DFT results

In the lab, unstrained NbAs (body-centred tetragonal, non-centrosymmetric (C4v), I41md) shows a highest zone-centre phonon of 275 cm⁻¹ (single crystal, 300 K, Raman spectroscopy). At the DFT-LDA level, NbAs (space group I41md) (+3.6% shear strain between [100] and [001]) (remark: without LO-TO splitting) shows a highest-frequency Γ mode without LO–TO splitting of 283 cm^-1.
At the GGA-PBEsol level, In$_{5}$PAs$_{3}$Sb (space group Imm2, #44) (remark: without LO-TO splitting) shows a highest-frequency Γ mode without LO–TO splitting of 291 cm^-1.
According to r2SCAN meta-GGA, MgZrIrCo (space group F-43m) (+1.5% biaxial strain in the (110) plane) (remark: without LO-TO splitting) has a highest-frequency Γ mode without LO–TO splitting of 315 cm^-1.
According to PBEsol+D3(BJ), cubic perovskite CsMgCl3 (space group Pm-3m) (remark: without LO-TO splitting) has a highest-frequency Γ mode without LO–TO splitting of 280 cm^-1.
At the r2SCAN meta-GGA level, RuNbSi (space group P-6m2, #187) ((10-10) plane strained biaxially by +3%, remaining dimensions unchanged) (remark: without LO-TO splitting) shows a highest-frequency Γ mode without LO–TO splitting of 340 cm^-1.
At the HSE06 hybrid DFT level, CuMoHf (space group P4/nmm, #129) (remark: without LO-TO splitting) shows a highest-frequency Γ mode without LO–TO splitting of 293 cm^-1.
At the r2SCAN+D3(BJ) level, SnHf$_{2}$S$_{2}$Se$_{4}$ (space group P3m1, #156) (biaxially strained by +1.5% in the (0001) plane) (remark: without LO-TO splitting) shows a highest-frequency Γ mode without LO–TO splitting of 321 cm^-1.
At the MACE-MPA-0 (machine-learned potential) level, Fe2AlSi (space group P4/mmm) (remark: without LO-TO splitting) shows a highest-frequency Γ mode without LO–TO splitting of 326 cm^-1.